Calculated properties

With rev-vdW-DF2, we obtain for a neutral strontium antisite on the titanium site in trigonal Sr3TaTi2O9 [P-3m1, no. 164] (supercell of 45 atoms) a density of states within about 0.4 eV of the Fermi energy of 0.144 states/eV per atom.
With DFT (r2SCAN), we obtain for Hf substituting for Ti in TiPtCu4 [F-43m] (1 in 4) a density of states within about 0.4 eV of the Fermi energy of 0.457 states/eV per atom.
With PBEsol+DMFT, we obtain for orthorhombic lanthanum cuprate (La2CuO4) [Cmce, no. 64] a max. long-lived d moment (PM state) of 0.791 μ_B and a highest instantaneous on-site magnetic moment of the d electrons of 0.918 μ_B.
With hybrid DFT (HSE06), we obtain for the neutral phosphorus self-interstitial in rhombohedral Y8ZnP3Te4 [R-3m, no. 166] (supercell of 32 atoms) a density of states within about 0.4 eV of the Fermi energy of 0.340 states/eV per atom.
With DFT (r2SCAN), we obtain for cubic Ag12In3Au [Im-3m, no. 229] a density of states within about 0.4 eV of the Fermi energy of 0.263 states/eV per atom and an energy relative to the composition-weighted average of Ag3In and Ag3Au in their Pm-3m forms of -1.070 meV/atom.
Calculations on an arsenic substitutional on silicon (next to 4 Mo, 2 Si and 4 Ti) in monoclinic Ti4Mo2Si5 [C2/c, no. 15] (on 1 of 20 sublattice sites) with DFT (r2SCAN) yield a ΔE_sub of 0.64 eV.
Calculations on a (1 0 0) slab of tetragonal Hg5S2Se2Te [I-4m2, no. 119] (4.3 Å thick) with DFT (r2SCAN) yield a theoretical E_g^dir of 1.046 eV.
With HSE12, we obtain for a (10-10) film of Y3Ni2CuAl3 (with a thickness of about 12 Å, orientation given in the ordered crystal's own axes) a theoretical electronic band gap of 0.00 eV.
Calculations on a neutral yttrium antisite on the ruthenium site in tetragonal YRuPdSi2 [I-4m2, no. 119] (supercell of 25 atoms) with hybrid DFT (HSE06) yield a density of states within about 0.4 eV of the Fermi energy of 0.269 states/eV per atom.
Calculations on a neutral P interstitial in Y8P3Se4S [R-3m] (32-atom cell) with vdW-DF-C09 yield a density of states within about 0.4 eV of the Fermi energy of 0.269 states/eV per atom.
Calculations on tetragonal Sr8BiSb5 [I-4, no. 82] with vdW-DF3-opt1 yield a density of states within about 0.4 eV of the Fermi energy of 0.771 states/eV per atom.
Calculations on tetragonal Hg2GeSiAs4 [I-4, no. 82] with hybrid DFT (HSE06) yield a theoretical E_gap (HOMO-LUMO) of 0.017 eV.
With DFT (r2SCAN), we obtain for an antimony substitutional on germanium in double perovskite MgLa2GeO6 (on 1 of 7 sublattice sites) a lattice parameter along the a axis of 5.566 Å, a lattice parameter c of 13.40 Å, an avg. dopant–NN distance (6 neighbors) of 2.073 Å and a relative change in volume per atom of 2.150 %.
Calculations on rhombohedral AlBAs2 [R3m, no. 160] with DFT (r2SCAN) yield a theoretical largest energy gap near the Fermi level of 0.862 eV and a theoretical E_gap (HOMO-LUMO) of 0.862 eV.
With DFT (PBEsol), we obtain for a (10-10) slab of rhombohedral LaY2ScIn4 [R-3m, no. 166] (7.6 Å thick) a density of states within about 0.2 eV of the Fermi energy of 0.785 states/eV per atom.
With r2SCAN+D3(BJ)-ATM, we obtain for a (1 0 0) slab of tetragonal ZnIn2GeN4 [I-42m, no. 121] (11.9 Å thick) (remark: doubtful: it includes the strain energy of another functional's geometry) a surface energy of 2.69 J m-2.
With revTPSS, we obtain for an antimony substitutional on arsenic in trigonal Ge2As2Te5 [P-3m1, no. 164] (on 1 of 8 sublattice sites) (remark: doubtful: it includes the strain energy of another functional's geometry) a ΔE_sub of -0.26 eV.
With PET-OMat-S (machine-learned potential), we obtain for rhombohedral Ru2IrCo2 [R3m, no. 160] a stiffness matrix element C44 of 131.8 GPa and a Poisson's ratio from the Hill-averaged bulk and shear moduli of 0.235.
With MS-B86bl, we obtain for a selenium substitutional on bromine (5-fold site) in monoclinic CsBeBr3 [C2/m, no. 12] (on 1 of 24 sublattice sites) a total spin magnetic moment of the cell of 1.002 μ_B and a highest spin magnetic moment among all atomic sites of 0.521 μ_B.
Calculations on the neutral sodium self-interstitial in rhombohedral KNa2Ag3P2 [R-3m, no. 166] (supercell of 32 atoms) with DFT (r2SCAN) yield a maximum change in position of a host atom of 0.909 Å.
Calculations on a (10-11) slab of rhombohedral MgCoO3 [R-3, no. 148] (8.1 Å thick) with r2SCAN+rVV10 yield an E_vac − E_CBM of 4.53 eV.
With DFT (r2SCAN), we obtain for tetragonal MnFe2Pt [I4/mmm, no. 139] (remark: not the ground state; doubtful: it includes the strain energy of another functional's geometry) a ΔE_f of -0.17 eV atom⁻¹.
With WC, we obtain for the (10-10) surface of K2HfH6 [P-62m] (16.3 Å film) an E_vac − E_CBM of 0.72 eV.
Calculations on a hafnium substitutional on zirconium in orthorhombic zirconium tungstate (ZrW2O8) [Pmn2_1, no. 31] (on 1 of 4 sublattice sites) with BLYP yield a theoretical largest energy gap near the Fermi level of 3.423 eV and a theoretical E_gap (HOMO-LUMO) of 3.423 eV. Experimentally, undoped ZrW2O8 (P213) has a band gap of 4.0 eV.
With DFT (r2SCAN), we obtain for a neutral copper antisite on the yttrium site (14-fold site) in trigonal Y6CuBi2 [P31m, no. 157] (supercell of 27 atoms) (remark: doubtful: two programs disagree under PBEsol) a density of states within about 0.4 eV of the Fermi energy of 0.691 states/eV per atom and a total spin magnetic moment of the cell of 13.73 μ_B.
With DFT (PBEsol), we obtain for a germanium substitutional on phosphorus (next to 1 B) in trigonal InAlBP3 [P3m1, no. 156] (on 1 of 27 sublattice sites) a ΔE_sub of 2.00 eV.
Calculations on a neutral selenium vacancy (next to 1 Mn and 2 Pt) in a sheet of MnPt2Se6 (supercell of 27 atoms) with r2SCAN+rVV10 yield a work function of 5.43 eV.
With r2SCAN+SOC, we obtain for a tin substitutional on antimony in tetragonal La4SbSe3 [I4/mmm, no. 139] (on 1 of 5 sublattice sites) a density of states within about 0.4 eV of the Fermi energy of 0.541 states/eV per atom.
With DFT (r2SCAN), we obtain for monoclinic La8PdSn2 [C2/m, no. 12] (remark: doubtful: it relaxed to a cell whose proportions differ from the given one's by over 8%) a ΔE_f of -0.53 eV atom⁻¹.
Calculations on the (001) surface of LaRhIn2 [Cmcm] (7.9 Å film) with HISS yield a theoretical electronic band gap of 0.00 eV.
With DFT (r2SCAN), we obtain for Pt substituting for Pd (11-fold site) in Pd5AuAs [P4/mmm] (1 in 20) a ΔE_sub of 0.21 eV.
Calculations on tetragonal Ti2CrCo [P4/mmm, no. 123] with DFT (r2SCAN) yield a density of states within about 0.2 eV of the Fermi energy of 0.859 states/eV per atom and an average band velocity magnitude at E_F of 2.736 10⁵ m/s.